Within PBEsol+DMFT, B2 rhodium aluminide (+2% biaxial strain in the (111) plane) is found to have a largest lasting moment of a d shell in the paramagnet of 0.022 μB, a largest instantaneous moment of a d shell of 1.126 μB and a mass enhancement of the quasiparticles of 1.076.

Within PET-OMat-S (machine-learned potential), LiBa$_{2}$NS (P4/mmm, no. 123) is found to have an elastic constant C44 of 16.92 GPa, a Poisson's ratio (Hill average) of 0.246, a longitudinal speed of sound in a polycrystal of 4.274 km/s, a transverse speed of sound in a polycrystal of 2.482 km/s and an elastic Debye temperature of 281.6 K.

CdS (cadmium sulfide) (Pmmn, no. 59) was studied in Stillinger-Weber (force field), where its volume equals 29.3 Å³/atom. Measurements on CdS (F-43m) find a volume of 24.81 Å³/atom (diffraction).

Within SevenNet-l3i5 (machine-learned potential), Hg$_{2}$Zn$_{3}$S$_{5}$ (R3m, no. 160) (remark: without LO-TO splitting) is found to have a top optical phonon of 314 cm-1.

Within GLLB-SC, NBrCl (P-1) (remark: doubtful) is found to have a mean electron mass of 2.26 m_e.

Within HSE06, Na$_{2}$PbSnCl$_{6}$ (R3, no. 146) (-2% uniaxial strain along [0001]) is found to have a calculated smallest direct gap of 4.430 eV.

Within SOGGA, MgAg2SnS4 (P-42m) is found to have an energy of formation of -0.50 eV/atom.

Within WC, Ti$_{2}$Hf$_{3}$CN$_{4}$ (P$\bar{6}$m2, no. 187) is found to have a density of states within about 0.2 eV of the Fermi level of 0.740 states/eV per atom.

Within PBEsol, Pb$_{4}$SeTe$_{3}$ (Pmmm, no. 47) is found to have a calculated band gap of 0.22 eV.

Ga$_{4}$Sb$_{3}$P (P$\bar{4}$3m, no. 215) was studied in PBEsol, where its energy of formation equals -0.15 eV/atom.

Zn$_{5}$S$_{2}$SeTe$_{2}$ (Cm, no. 8) (-2% biaxial strain in the (001) plane) was studied in PBEsol (remark: without LO-TO splitting), where its top optical phonon equals 314 cm-1.

Within HSEsol, Ru$_{5}$Ni (P$\bar{6}$m2, no. 187) is found to have a calculated band gap of 0.00 eV.

Within r2SCAN, TiV$_{2}$MoO$_{6}$ (R3, no. 146) (+1.2% biaxial strain in the (11-20) plane) (remark: doubtful) is found to have a lowest optical phonon at the zone centre (negative if imaginary) of 182.5 cm⁻¹.

MgCd2ZnS4 (P3m1) was studied in HSE06 (remark: doubtful: it includes the strain energy of another functional's geometry), where its energy of formation equals -0.97 eV/atom.

Within GW (G0W0@r2SCAN), Zn$_{2}$Si$_{2}$PAs$_{3}$ (C2, no. 5) (+2% biaxial strain in the (001) plane) is found to have a calculated band gap of 1.67 eV.

Within r2SCAN+SOC, ZrMo$_{2}$N$_{3}$ (P$\bar{6}$m2, no. 187) is found to have a volume of 10.6 Å³/atom.